Simulation summary

- MgLa2CrO6 (R-3), +0.8% biaxial strain in the (0001) plane: DFT-r2SCAN net magnetization 0.2 Bohr magnetons per atom
- monoclinic Ni$_6$Pd$_2$Co (C2/m): WC net magnetization 0.7 Bohr magnetons per atom
- orthorhombic Co$_5$MoTa$_6$ (Immm): DFT-r2SCAN (remark: not the ground state) net magnetization 0.7 Bohr magnetons per atom
- Mn2CrGeS6 (R3), +1.5% uniaxial strain along [0001]: DFT-r2SCAN net magnetization 1.0 Bohr magnetons per atom
- Cs2ReF6 (P-3m1), -1.5% biaxial strain in the (0001) plane: DFT-r2SCAN net magnetization 0.3 Bohr magnetons per atom
- CoNi (R-3m): DFT-PBEsol net magnetization 1.1 Bohr magnetons per atom [observed: CoNi (Fm-3m): saturation moment per atom 1.2 μB (extrapolated to 0 K and infinite field, magnetic induction)]
- cubic CmO$_2$ (Fm-3m), -0.5% biaxial strain in the (111) plane: PBEsol+SOC net magnetization 1.9 Bohr magnetons per atom
- cubic Pb$_3$SnCo$_8$Mn$_4$ (Pm-3m), +1.6% uniaxial strain along [001], other dimensions held: DFT-PBEsol net magnetization 1.3 Bohr magnetons per atom
- cubic BaFeO3 (Pm-3m): optPBE-vdW net magnetization 0.7 Bohr magnetons per atom [observed: saturation moment per atom 0.7 μB (cubic perovskite, powder, in a saturating field, magnetisation)]
- orthorhombic PdPtCo$_2$ (Pmmm): SOGGA net magnetization 1.1 Bohr magnetons per atom
- trigonal VW$_3$S$_6$Se$_2$ (P3m1), at 1 GPa: HSE03 net magnetization 0.1 Bohr magnetons per atom
- tetragonal Co$_4$WHf$_5$ (P4/mmm): DFT-r2SCAN net magnetization 0.3 Bohr magnetons per atom
- tetragonal Hg$_5$Cu$_4$Mn (P4/mmm): AM05 net magnetization 0.4 Bohr magnetons per atom
- monoclinic NiPdNa$_2$O$_4$ (P2/m), spins parallel: DFT-HSE06 net magnetization 0.2 Bohr magnetons per atom
- monoclinic PdCoFe$_{10}$ (C2/m), -2% uniaxial strain along [010]: r2SCAN+rVV10 net magnetization 2.5 Bohr magnetons per atom
- Ti2Cu3 (I4/mmm), -1% biaxial strain in the (001) plane: DFT-HSE06 (remark: doubtful: the k-mesh, or the interpolation on it, may be too coarse) net magnetization 0.3 Bohr magnetons per atom
- rhombohedral NdNaSe$_2$ (R-3m): DFT-r2SCAN net magnetization 0.8 Bohr magnetons per atom
- trigonal VWS3Se (P3m1), at 6 GPa: r2SCAN+D3(BJ)-ATM net magnetization 0.1 Bohr magnetons per atom
- monoclinic Sn$_5$MnV$_2$Si (C2): SCAN net magnetization 0.6 Bohr magnetons per atom
- trigonal FeRbO$_6$I (P312): AM05+U net magnetization 0.4 Bohr magnetons per atom
- cubic NiV (Pm-3m): DFT-r2SCAN net magnetization 1.2 Bohr magnetons per atom
- cubic Mn$_{23}$C$_6$ (Fm-3m): DFT-r2SCAN (remark: doubtful) net magnetization 1.1 Bohr magnetons per atom
- RuCo6Ag3 (P3m1): DFT-PBEsol net magnetization 0.9 Bohr magnetons per atom
- tetragonal Ni$_9$Co$_2$Cr (P4/mmm): DFT-HSE06 net magnetization 1.2 Bohr magnetons per atom
- hexagonal Co$_3$N (P6$_3$22), +1.6% biaxial strain in the (10-10) plane, other dimensions held: DFT-HSE06 net magnetization 1.0 Bohr magnetons per atom
- Ni3O8 (R-3): DFT-r2SCAN net magnetization 0.4 Bohr magnetons per atom
- Mg3NiO4 (Cmmm): r2SCAN+rVV10 net magnetization 0.0 Bohr magnetons per atom
- monoclinic CdV$_4$O$_{10}$ (C2/m): PBE+U net magnetization 0.1 Bohr magnetons per atom
- tetragonal Al$_3$Cr$_4$ (I4/mmm), -0.8% biaxial strain in the (001) plane: TASK (remark: doubtful) net magnetization 0.1 Bohr magnetons per atom
- Pu2O2S (P-3m1), +2.4% uniaxial strain along [0001]: DFT-PBEsol net magnetization 2.0 Bohr magnetons per atom
- tetragonal SnCo$_4$Sc$_2$Ge (P4/nmm): DFT (LDA) net magnetization 0.2 Bohr magnetons per atom
- orthorhombic Ni$_3$Co$_5$ (Cmmm), +1.5% uniaxial strain along [100]: SCAN+rVV10 (remark: doubtful: the run may have ended in a false, metastable or unconverged electronic or spin state) net magnetization 1.4 Bohr magnetons per atom